Calculated properties

Compound, Space group, System, experiment, Functional, Result
MgHfN2, I41/amd, -, -, r2SCANh, volume 11 Å³/atom
MgCr2B2, I4/mmm, no spin, -, DFT (r2SCAN), volume 10 Å³/atom
Zn2GeS4, I-4, (001)-oriented surface, -, DFT (r2SCAN), E_surf 0.6 J/m^2
6H-Ba3Cr2MoO9, -, -, -, "PBEsol+DMFT at 600 K, paramagnetic", largest equal-time local moment along one axis in DMFT 3.03 Bohr magnetons; largest long-lived local moment of the paramagnet along a single axis from dynamical mean-field theory 2.85 Bohr magnetons; DMFT band gap in the paramagnetic phase 1.62 eV
orthorhombic CaZrO3, -, (010)-oriented surface, -, DFT (r2SCAN), E_surf 1.3 J/m^2
CaNi2As2, I4/mmm, -, -, DFT (r2SCAN), volume 16 Å³/atom
VFeCoGe, F-43m, -, "VFeCoGe (alloy, Im-3m): saturation moment per atom 0.4481 μB (100 K, magnetization isotherm to 3 T)", DFT (r2SCAN), maximum on-site magnetic moment 1.21 Bohr magnetons; Js 0.50 T; absolute spin polarisation at the Fermi level 90 %; E(lowest non-FM order) − E(FM) 15 meV per magnetic atom
La3Si2, P4/mbm, -, -, DFT (PBEsol), rigidity modulus 25 GPa; elastic modulus (E) 66 GPa
chalcopyrite ZnGeP2, -, -, -, the RPA on a second structure type (on r2SCAN's orbitals), "random phase approximation (RPA) energy difference, α-NaFeO2-type minus given structure 414 meV atom⁻¹; absolute RPA energy difference from the α-NaFeO2-type structure 414 meV atom⁻¹"
Co2B, I4/mcm, (211)-oriented surface, -, DFT (r2SCAN), E_surf 2.6 J/m^2
TaMn3, Fm-3m, -, -, DFT (r2SCAN), maximum on-site magnetic moment 3.83 Bohr magnetons; Js 0.23 T; absolute spin polarisation at the Fermi level 3 %; E(lowest non-FM order) − E(FM) -61 meV per magnetic atom
Mg3FeO4, C2/m, "gap: HSE06, wavelength: 589, thickness: 500", -, r2SCAN+U with independent particles and HSE06's gap, polarization-dependent absorption edge shift 0.06 eV; linear absorption coefficient at a wavelength of 589 nm 0.00 per μm; maximum theoretical power conversion efficiency (PCE) of a solar absorber layer 500 nm thick 1.3 %; high-frequency dielectric constant ε∞ in the independent-particle approximation 3.31; Abbe's number 38.1